Computed values

Within PBEsol, PdCoSi$_4$ (space group P4/mmm, no. 123) is found to have a unit cell dimension a of 3.786 Å, a lattice constant c of 5.853 Å, a density of 5.498 g/cm³, an average nearest-neighbour interatomic distance of 2.338 Å, a minimum distance from Co to its nearest neighbors of 2.310 Å and a first-shell Co bond distance (max.) of 2.310 Å. rock-salt tin arsenide was studied in PBEsol, where its bulk modulus B$_0$ equals 71 GPa. Within PBEsol, SnSi3CGe3 (space group Cm) (+2% uniaxial strain along [100]) is found to have a first-shell Sn bond distance (max.) of 2.262 Å and an average transverse strain of -0.488 %. ScCu$_2$InO$_4$ (space group P2/m, no. 10) was studied in PBE, where its electron band mass equals 0.65 m_0. Cd$_2$VO$_4$ (space group I4/mmm, no. 139) was studied in PBE (remark: doubtful), where its DOS near E$_F$ (about ±0.4 eV) equals 0.400 states/eV per atom. Within LDA, CrHfN2 (space group P4/mmm) (remark: doubtful: it includes the strain energy of another functional's geometry) is found to have a formation energy from the elements of -1.3 eV/atom. A sheet of ZrTi2S6 was studied in optB86b-vdW, where its theoretical band-gap energy equals 0.2 eV. Zr$_2$GeSiO$_8$ (space group I$\bar{4}$, no. 82) (-1% biaxial strain in the (100) plane) was studied in PBE, where its hole effective mass (harmonic mean over directions) equals 1.465 m_0, its energy relative to the unstrained structure equals 2.447 meV per atom and its average of the two in-plane principal stresses (tension taken as positive) equals -3.509 GPa. Within PBE+U, Rb$_6$MnFeO$_5$ (space group Cm, no. 8) is found to have a formation energy from the elements of -1.5 eV/atom. ordered PtS$_{0.5}$Se$_{1.5}$ (space group Cm, no. 8) (+1.6% biaxial strain in the (100) plane) was studied in PBE+D3(BJ), where its DOS near E$_F$ (about ±0.2 eV) equals 0.206 states/eV per atom, its energy relative to the unstrained structure equals 5.879 meV per atom and its average of the two in-plane principal stresses (tension taken as positive) equals 3.154 GPa. Within PBE, rock-salt indium(III) nitride (space group Fm$\bar{3}$m, no. 225) (on the lattice of ZrN) (remark: without LO-TO splitting) is found to have a top zone-centre optical mode of 323 cm^-1. Experimentally, InN (F-43m) has a highest zone-centre phonon of 457 cm⁻¹ (film, Raman scattering). Within PBE, In$_2$GaAlP$_4$ (space group Pmm2, no. 25) is found to have a formation energy from the elements of -0.4 eV/atom.